Calculated properties

RPBE gives LaO in Fm-3m a density of states within about 0.2 eV of the Fermi level of 0.486 states/eV per atom and a mean Fermi velocity of 7.205 10⁵ m/s.
PBE gives Hg$_3$Li in P6$_3$/mmc a density of states within about 0.2 eV of the Fermi level of 0.290 states/eV per atom.
PBE gives the (1 1 0) face of half-Heusler NiZnSb (8.3 Å film) (remark: doubtful) a density of states within about 0.2 eV of the Fermi level of 0.523 states/eV per atom.
PW91 gives the (100) surface of Au3CuSn4 in C2/m (5.4 Å film) a density of states within about 0.2 eV of the Fermi level of 0.460 states/eV per atom.
WC gives the (0001) face of 4H-Ag in P6$_3$/mmc (11.7 Å film) (remark: doubtful: the k-mesh, or the interpolation on it, may be too coarse) a density of states within about 0.2 eV of the Fermi level of 0.286 states/eV per atom.
PBE predicts that the (0 1 0) face of NbVP$_2$ in Imm2 (4.9 Å film) has a density of states within about 0.2 eV of the Fermi level of 0.972 states/eV per atom.
PBE predicts that FeAl in Pm-3m has a density of states within about 0.2 eV of the Fermi level of 1.111 states/eV per atom, a mean Fermi velocity of 3.085 10⁵ m/s, a spin polarisation near the Fermi level of -75.17 % and a largest spin moment on one atom of 0.749 μB. Experimentally, it has an ordered moment of 0 μB (for Fe).
r2SCAN gives Ga$_2$SbBi in R3m (remark: doubtful) a density of states within about 0.2 eV of the Fermi level of 0.019 states/eV per atom.